First-principles data

With MACE-MPA-0 (machine-learned potential), we obtain for KTiSn2O6 [Amm2] a volume of 20.0 A^3/atom.

Calculations on greenockite (CdS) with PBEsol+D3(BJ) yield a volume of 24.2 A^3/atom. When CdS (P63mc) is measured, the volume is 25.12 Å³/atom (diffraction).